Within PET-OMat-S (machine-learned potential), As10Cu4Sn (R3m) is found to have a Hill-averaged shear modulus G_H of 24.32 GPa, a Young's modulus E in the Hill approximation of 55.51 GPa, an elastic stiffness constant C11 of 63.53 GPa, an elastic stiffness constant C12 of 10.62 GPa, an elastic stiffness constant C13 of 2.00 GPa and an elastic stiffness constant C33 of 75.89 GPa.
AgCsS (P-6m2) (on the lattice of RbAgS) was studied in MS0, where its calculated bandgap equals 0.96 eV.
HfIr2Sc2 (P-3m1) was studied in GGA-PBEsol, where its K_0 equals 146 GPa.
F3Pt (R-3c) was studied in GGA-PBEsol, where its density of states within about 0.2 eV of the Fermi energy equals 0.733 states/eV per atom.
Within PET-MAD-S 1.6 (machine-learned potential), AsBaBiMg2 (P3m1) is found to have a Hill-averaged shear modulus G_H of 26.55 GPa, a Young's modulus E in the Hill approximation of 65.12 GPa, an elastic stiffness constant C11 of 71.35 GPa, an elastic stiffness constant C12 of 23.42 GPa, an elastic stiffness constant C13 of 23.66 GPa and an elastic stiffness constant C33 of 73.05 GPa.
Within HSE, Al2AsIn2NSb2 (Fmm2) is found to have a density of states within about 0.2 eV of the Fermi energy of 0.034 states/eV per atom.
Cu2K2S4Th (C2/m) (+1.5% biaxial strain in the (100) plane) was studied in CAM-B3LYP+SOC, where its calculated lowest direct bandgap equals 4.941 eV. Measurements on unstrained Cu2K2S4Th (C2/m) find an optical gap of 2.17 eV (at an unstated temperature, by optical spectroscopy).
As2In3Sb (P31m) was studied in r²SCAN, where its ρ equals 5.560 g/cm³, its mean nearest-neighbour (NN) spacing equals 2.674 Å, its lattice constant a equals 7.647 Å, its c equals 7.267 Å and its In-site bond length averaged over the 4 nearest neighbours equals 2.713 Å.
Within HSE, CN4Sn2 (Aea2) (+2.4% uniaxial strain along [001], other dimensions held) is found to have a calculated bandgap of 2.81 eV.
Within r²SCAN, CaO3Zr (R3c) is found to have a frequency of the lowest Γ-point optical mode (negative values denote imaginary frequencies) of 178.9 1/cm.
Within HSE, LiSr2NS (P4/mmm) is found to have a calculated bandgap of 1.20 eV.
Within GGA-PBEsol, Br4I2Rb2Te (C2/m) is found to have a calculated lowest direct bandgap of 2.000 eV.
MgCd2Zn3O6 (R3) was studied in GGA-PBEsol, where its ΔH_f equals -1.49 eV per atom.
BrCl4IRb2Se (I4mm) (+1.5% shear strain between [100] and [001]) was studied in r²SCAN, where its orientationally averaged electronic relative permittivity ε_r,∞ equals 3.832 and its orientationally averaged refractive index in the long-wavelength limit equals 1.958.
GePbTe3 (P-31m) was studied in LDA, where its ΔH_f equals -0.13 eV per atom.
Within GW (G0W0@r2SCAN), AlIn3Mg2O8 (R-3m) (on the lattice of Cd2In3AlO8) is found to have a calculated lowest direct bandgap of 3.513 eV.